DFT results

At the RPBE level, hexagonal Li6CSe (P-6m2, #187) (at p = 9 GPa) shows a calculated Eg of 0.0 eV.
According to MACE-MPA-0 (machine-learned potential), In2GaAlP4 (R3m) has a volume per atom of 24 A^3/atom.
According to PBE+D3(BJ), monoclinic As2Se3 (arsenic selenide) (C2/m, #12) has a lattice parameter a of 13.25 Å, a lattice parameter b of 3.747 Å, a c of 9.280 Å, a ρ of 5.607 g/cm^3, a mean nearest-neighbour distance of 2.533 Å and a lattice angle β of the conventional cell of 95.99 °. In the lab, it shows a = 13.37, b = 3.73, c = 9.31 Å (powder, diffraction, on the paper's own axes). In the lab, As2Se3 (amorphous) shows a density of 4.55 g/cm³.
According to HSE06, hexagonal BiCl3 (bismuth chloride) (P6_3/m, #176) has a calculated Eg of 3.8 eV.
At the MACE-MPA-0 (machine-learned potential) level, Na3Zr3In2C2 (P-4m2) shows a volume per atom of 20 A^3/atom.
According to PBE+U, monoclinic NaMn4O8 (sodium manganese oxide) (C2/m, #12) has a volume per atom of 13 A^3/atom.
At the LDA level, monoclinic Hg2ZnTe3 (mercury zinc telluride) (C2, #5) ((001) plane strained biaxially by -1%) shows an electron effective mass of 0.22 m_e.
At the SevenNet-l3i5 (machine-learned potential) level, tetragonal Na3NbO8 (sodium niobium oxide) (I-42m, #121) shows a formation energy of -1.3 eV/atom.
According to PBEsol, tetragonal SrCaTi2O6 (strontium calcium titanium oxide) (P4/mmm, #123) has a volume per atom of 12 A^3/atom.
At the PET-MAD-S 1.6 (machine-learned potential) level, monoclinic W3AlMo2N6 (tungsten aluminum molybdenum nitride) (Cm, #8) shows a volume per atom of 10 A^3/atom.
At the PET-MAD-S 1.6 (machine-learned potential) level, wurtzite gallium phosphide (P6_3mc, #186) shows an energy difference ΔE with respect to the zincblende phase of 7.95 meV atom⁻¹.
According to EAM (force field), monoclinic intermetallic TaWMo2 (P2/m, #10) ((001) plane strained biaxially by -2%) has a volume per atom of 16 A^3/atom.
At the LDA level, rhombohedral Cs4HfSnCl12 (cesium hafnium tin chloride) (R-3m, #166) (+3% biaxial strain in (10-10), no Poisson relaxation) shows a total energy per atom referenced to zero strain of 6.902 meV atom⁻¹ and an average in-plane stress (tensile positive) of 1.203 GPa.
At the r2SCAN level, trigonal In6NP3Sb2 (P3m1, #156) ([1-100] axis strained uniaxially by -0.8%) shows a volume per atom of 27 A^3/atom.
At the PBEsol level, hexagonal intermetallic CaCdPb (P-62m, #189) ([1-100] axis strained uniaxially by +2%) shows a lattice parameter a of 7.775 Å, a c of 4.703 Å, a ρ of 7.371 g/cm^3, a mean nearest-neighbour distance of 3.063 Å, a shortest Ca–neighbor distance in the first coordination shell of 3.273 Å and a maximum first-shell bond length around calcium of 4.031 Å.
At the PBE+U level, orthorhombic KCoAlF6 (potassium cobalt aluminum fluoride) (Imma, #74) shows a volume per atom of 14 A^3/atom.
At the r2SCAN+rVV10 level, tetragonal MgCdPb2O4 (magnesium cadmium lead oxide) (P4mm, #99) (at p = 4 GPa) shows a calculated Eg of 1.2 eV.
At the PET-MAD-S 1.6 (machine-learned potential) level, monoclinic SiGe5P8 (Pm, #6) (remark: without LO-TO splitting) shows a highest Γ-point phonon frequency of 506 cm-1.
According to PBE+U, cubic CaMn3Sn4O12 (calcium manganese tin oxide) (Im-3, #204) has a magnetic moment per atom of 0.2 μB per atom.
At the PBE+D3 level, monoclinic CsNaH2O2 (Pm, #6) shows a lowest q = 0 optical phonon frequency ν_opt (minus sign if imaginary) of -166.1 cm-1.
According to PBEsol, orthorhombic intermetallic Cu3Au3InSn (Pmm2, #25) has a volume per atom of 17 A^3/atom.
At the PBE level, monoclinic TiSi2O6 (C2, #5) (remark: doubtful) shows a mh* (harmonic average over directions) of 2.646 m_e.
At the PBEsol level, AlBP2 (P3m1) shows an electron effective mass of 0.41 m_e.
According to PBE+D3(BJ), monoclinic NbTi2Se6 (niobium titanium selenide) (C2/m, #12) has a volume per atom of 21 A^3/atom.
According to SevenNet-0 (machine-learned potential), tetragonal intermetallic CoNi3Al4 (P4/mmm, #123) (at p = 3 GPa) has a volume per atom of 12 A^3/atom.
According to PBE+D3(BJ), orthorhombic W3MoS8 (tungsten molybdenum sulfide) (Imm2, #44) ([100]–[010] shear strain: +1.5%) has a mean nearest-neighbour distance of 2.404 Å, a shortest Mo–neighbor distance in the first coordination shell of 2.400 Å and a maximum first-shell bond length around molybdenum of 2.406 Å.
At the PBEsol level, trigonal SnGe7 (tin germanide) (P3m1, #156) ((0001) plane strained biaxially by -1.5%) shows a volume per atom of 24 A^3/atom.
At the LDA level, ZrTiTa2Si2 (Amm2) (at 6 GPa) shows a calculated Eg of 0.0 eV.
According to PBEsol, trigonal Cu2InGaO4 (copper indium gallium oxide) (P-3m1, #164) ([0001] axis strained uniaxially by -2%) has a total energy per atom referenced to zero strain of 5.048 meV atom⁻¹ and a uniaxial stress (tension positive) of -6.395 GPa.
According to HSE06, cubic SrVO3 (opposite spins on successive (111) layers) (remark: doubtful) has a largest local spin magnetic moment μ_spin of 0.538 μB.
According to WC, tetragonal PtNiGeSi (P4mm, #99) (remark: doubtful: it includes the strain energy of another functional's geometry) has a formation energy of -0.4 eV/atom.
According to r2SCAN, monoclinic CoV2Se4 (cobalt vanadium selenide) (C2/m, #12) has a near-Fermi-level density of states (DOS, window half-width ≈ 0.2 eV) of 0.640 states/eV per atom.